Simulation summary

ordered Hf0.6Ti0.4Se1.6Te0.4, nanosheet by HSE06 => ionization potential 5.2 eV
monoclinic RhSbSe4 (space group C2/m), nanosheet, 1 layer by r²SCAN+D3(BJ) => ionization potential 5.8 eV
monoclinic HfGeN2O (space group Cc), (010) surface plane, 12.3 Å film by HSE03 => ionization potential 5.4 eV
WMo2Se6, nanosheet by PBEsol => ionization potential 5.3 eV
MoVPt2Se8 (space group P2), sheet, 1 layer by rVV10 => ionization potential 5.1 eV
trigonal ordered In0.75Al0.25Sb (space group P3m1), (11-20) surface plane, 11.3 Å film by r²SCAN+rVV10 => ionization potential 5.0 eV
orthorhombic Li2TlCl3 (space group Immm), (010) surface plane, 5.1 Å film by PBEsol => ionization potential 6.8 eV
monoclinic Hf3S2Se3Te (space group Cm), nanosheet, 1 layer by LDA (remark: doubtful) => ionization potential 5.2 eV
TiGeO4 (space group C2/m), (110) surface, 3.5 Å film by r²SCAN+D3(BJ) => ionization potential 8.1 eV
orthorhombic Sc5AlN6 (space group Cmmm), (010) surface plane, 13.2 Å film by r2SCAN => ionization potential 3.4 eV
tetragonal Zn2SiO4 (space group I-42m), (101) surface plane, 8.1 Å film by HSE12 => ionization potential 8.5 eV
Ag2ClBr (space group I-42d), (110) surface, 8.5 Å film by HSEsol => ionization potential 7.4 eV
monoclinic Ba2ThCu2Se5 (space group C2/m), (010) surface plane, 8.4 Å film by HSE06 => ionization potential 4.8 eV
triclinic SbAlTe3 (space group P-1), (001) surface plane, 21.5 Å film by HSE06 => ionization potential 4.6 eV
monoclinic Sr2PbSnO6 (space group P21/c), (010) surface plane, 11.8 Å film by PBEsol+D3(BJ) => ionization potential 6.0 eV
MgCu4P2 (space group P42/mnm), (001) surface, 3.7 Å film by HSE06 => ionization potential 4.7 eV
monoclinic YScO4 (space group Cm), (010) surface plane, 7.1 Å film by PBEsol => ionization potential 4.4 eV
rhombohedral Bi2PoSe2 (space group R3m), nanosheet, 1 layer by rVV10 (remark: doubtful) => ionization potential 6.0 eV
monoclinic Tl5InS4 (space group C2/m), nanosheet, 1 layer by r²SCAN+rVV10 => ionization potential 4.6 eV
RhGeTe (space group Pbca), (100) surface, 9.5 Å film by HISS => ionization potential 5.4 eV
orthorhombic In3As2Sb (space group Cmc21), (110) surface plane, 8.6 Å film by HISS+SOC => ionization potential 5.4 eV
monoclinic Sb2Se3 (space group P21/c), nanosheet, 1 layer by vdW-DF-C09 => ionization potential 5.1 eV [expt.: Sb2Se3 (orthorhombic, Pbnm setting, Pnma): ionisation energy 5.13 eV ((100) face, XPS valence band edge and secondary electron cut-off)]
monoclinic Ag2GeTe3 (space group Cc), (010) surface plane, 20.0 Å film by HSEsol+SOC => ionization potential 5.2 eV
hexagonal SrTe (space group P63/mmc), (10-10) surface plane, 11.9 Å film by optPBE-vdW => ionization potential 5.3 eV